First-principles data

## Sr2(CN2)Cl2 [C2/m], Cl_i, in the growth regime where the defect forms most readily
r²SCAN with HSE06 band edges results
remark: further charges may be stable
E_f(q = +1, EF = E_VBM): 3.88 eV
E_f(q = 0, EF = E_VBM): 3.46 eV
E_f(q = -1, EF = E_VBM): 4.61 eV

## rock-salt magnesium monosulfide, sulfur vacancy migration, charge state +2
HSE06 results
remark: not checked against measurements
E_mig for a single NN jump of 3.68 Å: 1.78 eV

## ZnNiCr4S8 [F-43m], V_S^0, in the sulfur-rich limit, 16e position at fractional coordinates 0.87, 0.87, 0.87
r2SCAN results
ΔEf without atomic relaxation: 3.46 eV
change in total magnetization: 2 μB

## Ti4GeC3 MAX phase
r2SCAN results
ΔEf: -0.96 eV atom⁻¹

## pyrochlore lutetium stannate, V_Lu^0, μ_Lu at the Lu-rich limit
r2SCAN results
formation enthalpy: 13.69 eV

## tysonite-type bismuth(III) fluoride
r2SCAN results
nearest-neighbour bond length d(Bi–F): 2.36 Å

## Cs2LiNbS4 [P-1], neutral Nb vacancy, Nb-rich
r²SCAN+rVV10 results
remark: ends as S on Nb's site beside a vacancy of S
formation enthalpy: 6.03 eV

## Cr3N2(01-12) surface [R-3c], outermost layer Cr, subsurface N
r2SCAN results
surface energy γ: 1.67 J m⁻²

## 2H-niobium(IV) selenide(0001) surface, outermost layer Se, subsurface Nb
r²SCAN+rVV10 results
workfunction: 5.64 eV
expt.: NbSe2 (P63/mmc): work function = 5.9 eV

## In2Si1.8Ge0.2O7 [C2/m], random alloy
HSE06 results
calculated Eg (with SOC): 4.62 eV
calculated smallest direct gap: 4.68 eV
calculated band gap bowing parameter: 0.17 eV

## Cu2HgGeSeS3 [Cm], La_Hg
HSE06 results
trap level Et − Ev (0/1+): 0.94 eV
trap depth Ec − Et (0/1+): 0.00 eV

## β-trisilicon tetranitride, C_N-Hf_Si
HSE06 results
remark: some electrons of C_N–Hf_Si(-2) may be the host's own
association energy (isolated defects minus complex) for (C_N-Hf_Si)^2- from C_N^1- + Hf_Si^1-: -0.93 eV